Calculated properties

With GGA-PBEsol, we obtain for the (100) surface of PtNi6Zn2 (space group C2/m) (3.8 Å film) a net magnetization of 0.41 Bohr magnetons per atom.

With r²SCAN+rVV10, we obtain for the (100) surface of CaRh2Al2 (space group P4/mbm) (7.4 Å film) an electron work function of 4.48 eV.

With HISS, we obtain for AlNi2Nb (space group P4/mmm) a density of states within about 0.2 eV of the Fermi energy of 0.448 states/eV per atom and a mean Fermi velocity ⟨vF⟩ of 6.133 10⁵ m/s.

With rev-vdW-DF2, we obtain for Al2Te2ClI (space group P1) an electron band mass of 0.34 m_0.

With r²SCAN+rVV10, we obtain for the point defect v_P⁰ in Ga2In2PSb3 (space group P3m1) (32-atom cell, chemical potentials of the pure elements) a formation enthalpy of 2.53 eV.

With DFT-LDA, we obtain for the point defect C_i⁰ in SnZn2Pt9 (space group P4/mmm) (24-atom cell, chemical potentials of the pure elements) (remark: doubtful: it includes the strain energy of another functional's geometry) a formation enthalpy of 2.05 eV.

With r²SCAN, we obtain for a vanadium-for-Ta substitution in TaO2 (space group I41/a) (1 in every 8 substituted) (remark: doubtful: the moment doesn't fit the electron count, so bands are partly filled on this k-mesh) a calculated maximum gap around the Fermi energy of 2.170 eV and a calculated E_LUMO − E_HOMO of 0.000 eV. Experimentally, TaO2 (P42/mnm) has a band gap of 0.3 eV (film, spectroscopic ellipsometry).

With DFT-LDA, we obtain for AlAgY (space group P31m) a density of states within about 0.4 eV of the Fermi energy of 0.600 states/eV per atom.

With r²SCAN+D3(BJ), we obtain for P substituting for O (2-fold site) in CuSiO3 (space group Pmma) (1 in 18) (remark: not the ground state) a substitution energy E_sub of 5.57 eV.

With GGA-PBEsol, we obtain for Ga2Al3NP4 (space group P1) an energy of mixing ΔE_mix (reference states: Al5NP4 and Ga5NP4, both in space group I-4) of -20.15 meV per atom.

With MS1, we obtain for the (110) surface plane of AuBa2P (space group Fm-3m) (d_slab = 11.0 Å) a calculated minimum direct energy gap of 0.965 eV.

With r²SCAN, we obtain for Sn3Cr6NbGe3 (space group P3m1) a volume of 15.1 A^3/atom.

Calculations on In substituting for Sc (site 2 of 2) in Sc4GaN5 (space group I4/mmm) (1 in 20) with GGA-PBEsol yield a substitution energy E_sub of 4.79 eV.

With PET-OMat-S (machine-learned potential), we obtain for Y2Ge5 (space group Pmmn) a bulk modulus K of 73 GPa.

With HISS+SOC, we obtain for a nanosheet of ScSe2 (space group P-1) (1 monolayer) an ionization energy of 7.01 eV.

With r²SCAN+rVV10, we obtain for the (110) surface of V2NiCu (space group P4/mmm) (7.0 Å film) a calculated electronic band gap of 0.00 eV.